First-principles data

Task: estimate the r2SCAN+SOC result for the point defect In_Sn (5-fold site) in SrRh2Sn2 [Cmme, No. 67] (1 out of 12).
Answer: mean density of states in a window of roughly ±0.4 eV centred on EF 0.514 states/eV per atom

Q: What does hybrid DFT (HSE06) give for the (010) surface of MgTe2 [Pnnm] (7.0 Å film)?
A: The average nearest-neighbor distance ⟨dNN⟩ is 2.784 angstrom, the height difference between the highest and lowest nuclei in the film is 5.276 angstrom and the closest atom–atom distance is 2.747 angstrom.

Task: estimate the r2SCAN+SOC result for the (100) surface of SrCa2Ga2 [I4/mmm] (7.3 Å film) (remark: doubtful: it includes the strain energy of another functional's geometry).
Answer: surface energy γ 0.6 J/m^2

Q: What does DFT (PBEsol) give for MgIrAgIn [F-43m, No. 216]?
A: The cell volume per atom is 17 Å³ per atom.

Q: What does PBEsol+D3 give for AuN2Te [P-1, No. 2]?
A: The calculated band gap is 1.0 eV.

Q: What does optB88-vdW give for the point defect Si_Al in HfCu2Al [P6_3/mmc, No. 194] (1 out of 8) (remark: doubtful: it includes the strain energy of another functional's geometry)?
A: The substitutional energy is 0.3 eV.

Task: estimate the DFT (r2SCAN) result for the point defect S_Te (site 2 of 2) in La4GeTe3 [Cmmm, No. 65] (1 out of 12).
Answer: mean density of states in a window of roughly ±0.4 eV centred on EF 0.441 states/eV per atom

Q: What does DFT (r2SCAN) give for the neutral point defect V_Zn in CaLa2Zn [P4/mmm, No. 123] (simulation box of 32 atoms)?
A: The mean outward NN displacement Δr around the defect is -0.065 angstrom and the largest atomic shift in the host crystal is 0.070 angstrom.

Q: What does DFT (r2SCAN) give for a (11-20)-oriented Mg4Pd3Au surface [R-3m, No. 166] (9.0 Å thick film)?
A: The average nearest-neighbor distance ⟨dNN⟩ is 2.691 angstrom, the height difference between the highest and lowest nuclei in the film is 7.002 angstrom and the closest atom–atom distance is 2.628 angstrom.

Q: What does r2SCAN+rVV10 give for the neutral point defect O_i in ordered Sn0.5Ge0.5Se [P2_1/c, No. 14] (simulation box of 32 atoms)?
A: The largest atomic shift in the host crystal is 1.098 angstrom.

Task: estimate the HSEsol result for a two-dimensional crystal of ZrPtSe4 [C2/m, No. 12] (2-layer).
Answer: calculated band gap 1.1 eV

Task: estimate the DFT (r2SCAN) result for the point defect P_Te in Sc2Pd9Te [P4/mmm, No. 123] (1 out of 4) (remark: doubtful).
Answer: substitutional energy -0.6 eV

Q: What does DFT (r2SCAN) give for a (100)-oriented ordered In0.4Al0.6N surface [C2, No. 5] (14.6 Å thick film)?
A: The E_vac − E_CBM is 3.3 eV.

Q: What does PET-OMat-S (machine-learned potential) give for the neutral point defect V_Ga (site 6 of 7) in Ga7PAs6 [Cm, No. 8] (42-atom supercell, referenced to the pure elements)?
A: The ΔEf is 2.8 eV.

Task: estimate the hybrid DFT (HSE06) result for CaZnAl [C2/m, No. 12].
Answer: mean density of states in a window of roughly ±0.4 eV centred on EF 0.401 states/eV per atom

Q: What does DFT (r2SCAN) give for a (001)-oriented Pt2AuAg8 surface [C2/m, No. 12] (18.3 Å thick film)?
A: The work function φ is 4.4 eV.

Task: estimate the hybrid DFT (HSE06) result for the point defect Pd_Sb in rhombohedral Sb [R-3m, No. 166] (1 out of 32).
Answer: mean density of states in a window of roughly ±0.4 eV centred on EF 0.251 states/eV per atom

Task: estimate the PET-OMat-S (machine-learned potential) result for K6AsBi [P-6m2, No. 187].
Answer: modulus of rigidity (Hill average) 5.26 GPa, E_Hill 13.58 GPa, stiffness matrix element C11 19.07 GPa, stiffness matrix element C12 10.53 GPa, stiffness matrix element C13 3.43 GPa and stiffness matrix element C33 24.70 GPa

Task: estimate the DFT (PBEsol) result for a slab model of the (10-10) surface of Ti2Sn (thickness ≈ 8 Å, Si substituted for the outermost Sn).
Answer: mean density of states in a window of roughly ±0.2 eV centred on EF 1.300 states/eV per atom, spin polarization near EF 0.58 % and highest spin moment of any atom 0.468 μB

Task: estimate the HSE06@PBE result for a two-dimensional crystal of SnZnSSe [R3m, No. 160] (1-layer-thick film).
Answer: calculated band gap 2.4 eV

Q: What does SG4 give for the (11-20) surface of Pb2SnS2Te [P-3m1] (4.3 Å film)?
A: The E_vac − E_CBM is 3.2 eV.

Q: What does DFT (PBEsol) give for CeCu2Si2 [I4/mmm]?
A: The mean density of states in a window of roughly ±0.2 eV centred on EF is 1.423 states/eV per atom.

Task: estimate the DFT-LDA result for the neutral point defect V_Cd in rocksalt CdO (32-atom cell, O-rich growth conditions) (remark: doubtful: it includes the strain energy of another functional's geometry).
Answer: ΔEf 1.8 eV

Q: What does SevenNet-0 (machine-learned potential) give for La2GdAl3F18 [Immm, No. 71]?
A: The highest zone-center phonon frequency of the computed cell is 650.5 1/cm and the enthalpy of mixing ΔH_mix from the Fm-3m end members LaAlF6 and GdAlF6 is 1.925 meV atom⁻¹.

Q: What does DFT (r2SCAN) give for a (0001)-oriented Ag2ZrCl6 surface [R-3, No. 148] (11.7 Å thick film)?
A: The E_vac − E_CBM is 4.4 eV.

Task: estimate the DFT-LDA result for Mn2RuSn [F-43m, No. 216] (remark: doubtful).
Answer: magnetic moment 0.5 Bohr magnetons per atom

Q: What does hybrid DFT (HSE06) give for the (100) surface of Nb6WPd [I4/mmm] (4.6 Å film) (remark: doubtful: it includes the strain energy of another functional's geometry)?
A: The surface energy γ is 2.4 J/m^2.

Q: What does HSE06+D3(BJ) give for the point defect Al_Pt (site 1 of 2) in TiPt4Se10 [P-3m1, No. 164] (1 out of 12) (remark: doubtful: it includes the strain energy of another functional's geometry)?
A: The substitutional energy is -1.3 eV.

Q: What does DFT (r2SCAN) give for the neutral point defect V_Rh in La2Rh3Ge [P6_3/mmc, No. 194] (36-atom supercell, referenced to the pure elements)?
A: The ΔEf is 1.8 eV.

Q: What does HSE12 give for Hg2Mg3ZnSSe5 [Cm, No. 8]?
A: The calculated band gap is 2.1 eV.

Q: What does DFT (PBEsol) give for a (110)-oriented Ru2AuAl3 surface [P4/mmm, No. 123] (8.7 Å thick film)?
A: The mean density of states in a window of roughly ±0.2 eV centred on EF is 0.452 states/eV per atom.

Task: estimate the DFT (PBEsol) result for the point defect Br_S (next to 3 Cu and 1 Si) in Cu2SiS3 [Cmc2_1, No. 36] (1 out of 18) (remark: doubtful).
Answer: calculated widest gap in the density of states around EF 0.335 eV
In the lab, undoped Cu2SiS3 (Cc) shows a band gap of 2.56 eV (powder).